When LiCo2SbSe4 (I-42m, No. 121) is calculated with DFT (r2SCAN), the DOS within ~0.2 eV of EF is 0.830 states/eV per atom.
We ran PET-OMat-S (machine-learned potential) on Ti4CoAl3 (Cm) and found that its formation energy from the elements is -0.26 eV atom⁻¹.
We ran AM05 on hafnium germanate (HfGeO4) (Pmmn, No. 59) (remark: doubtful: it includes the strain energy of another functional's geometry) and found that its formation energy from the elements is -2.34 eV atom⁻¹.
When CH3Cl (P2_1/c, No. 14) is calculated with HSE06+D3(BJ) (remark: doubtful: the cells may differ in a second way, such as a distortion that only some of them made, so their differences needn't come from the stated change), the conduction-band effective mass is 2.37 m0.
When Pt3In7 (Im-3m, No. 229) is calculated with OFR2 (remark: doubtful: it includes the strain energy of another functional's geometry), the formation energy from the elements is -0.49 eV atom⁻¹.
We ran hybrid DFT (HSE06) on Cd3HgZn3S7 (R3m, No. 160) and found that its calculated energy gap is 1.71 eV.
When BaAuBi (P6_3/mmc, No. 194) is calculated with DFT (r2SCAN), the mass density is 9.098 g/cm³, the mean NN distance is 3.129 Å, the a-axis length is 4.929 Å, the unit-cell edge length c is 9.427 Å and the average distance from the Ba site to its 12 nearest neighbors is 3.695 Å. In the lab, it shows a = 4.886, c = 9.241 Å (diffraction).
We ran MACE-MPA-0 (machine-learned potential) on NiIn4Ag (P4/mmm, No. 123) (remark: without LO-TO splitting) and found that its ω_max(Γ) is 130 cm⁻¹.
When C6H4BBrO2 (C2/c, No. 15) (-2.25% biaxial strain in the (001) plane) is calculated with DFT (LDA), the calculated lowest direct band-gap energy E_dir is 3.723 eV.
We ran DFT-PBEsol on PdHgIn4 (P4/mmm, No. 123) (on the lattice of PdZnIn4) and found that its single-crystal elastic constant C33 is 117.0 GPa, its single-crystal elastic constant C44 is 32.05 GPa, its polycrystalline Poisson's ratio ν (Hill average) is 0.372, its longitudinal wave velocity of the polycrystalline aggregate is 3.634 km s⁻¹, its polycrystalline transverse sound velocity is 1.642 km s⁻¹ and its elastic Debye temperature θD is 196.7 K.
When ScTiPd (P-62m, No. 189) (on the lattice of ScTiNi) is calculated with DFT (r2SCAN), the DOS within ~0.2 eV of EF is 0.688 states/eV per atom.
We ran PET-MAD-S 1.6 (machine-learned potential) on In2Ga2Al3Sb7 (R3m, No. 160) and found that its formation energy from the elements is -0.23 eV atom⁻¹.
When Ni9AuSn2 (P-3m1, No. 164) is calculated with DFT-PBEsol, the a-axis length is 4.116 Å, the unit-cell edge length c is 10.10 Å, the mass density is 10.79 g/cm³ and the mean NN distance is 2.506 Å.
When LaPb (Pm-3m, No. 221) (on the lattice of LaIn) is calculated with BEEF-vdW, the DOS within ~0.2 eV of EF is 1.494 states/eV per atom, the average Fermi velocity is 3.561 10⁵ m/s, the single-crystal elastic constant C11 is 5.62 GPa, the single-crystal elastic constant C12 is 80.90 GPa and the single-crystal elastic constant C44 is -4.97 GPa.
When GdFeO3-type monostrontium ruthenate is calculated with PET-OMat-S (machine-learned potential), the volume per atom is 12.4 Å^3/atom. When it is measured, the volume is 12.08 Å³/atom (diffraction).
We ran DFT (r2SCAN) on LaLuNi4Ga2 (P-6m2) and found that its compression modulus is 97 GPa.
We ran AM05 on WRuIr2O8 (Cmm2, No. 35) and found that its DOS within ~0.4 eV of EF is 0.491 states/eV per atom.
When CsKPdSi2 (P3m1, No. 156) (on the lattice of CsRbPdSi2) is calculated with DFT (LDA) (remark: doubtful), the directionally averaged hole effective mass (harmonic mean) is 0.674 m0.
When SnSO3 (P2_1/m, No. 11) is calculated with DFT (r2SCAN), the conduction-band effective mass is 0.73 m0.
When tantalum monosulfide (TaS) (I4_1md, No. 109) is calculated with DFT (r2SCAN), the single-crystal elastic constant C13 is 147.0 GPa, the single-crystal elastic constant C33 is 296.7 GPa, the single-crystal elastic constant C44 is 103.6 GPa, the polycrystalline Poisson's ratio ν (Hill average) is 0.292, the longitudinal wave velocity of the polycrystalline aggregate is 5.478 km s⁻¹ and the polycrystalline transverse sound velocity is 2.971 km s⁻¹.
We ran DFT-PBEsol on CsBaAs (P-62m) and found that its volume per atom is 38.0 Å^3/atom.
We ran hybrid DFT (HSE06) on Pb2Se3 (R-3c) (+1% biaxial strain in the (0001) plane, other dimensions held) and found that its DOS within ~0.2 eV of EF is 0.677 states/eV per atom.
We ran MACE-MPA-0 (machine-learned potential) on Y3PdCd2 (P-3m1) (remark: without LO-TO splitting) and found that its ω_max(Γ) is 140 cm⁻¹.
We ran MS-PBEl on W5Mo4Fe (P4/mmm, No. 123) and found that its DOS within ~0.2 eV of EF is 0.487 states/eV per atom, its spin polarisation near the Fermi level is -4.54 % and its maximum site-projected spin moment is 2.012 μ_B.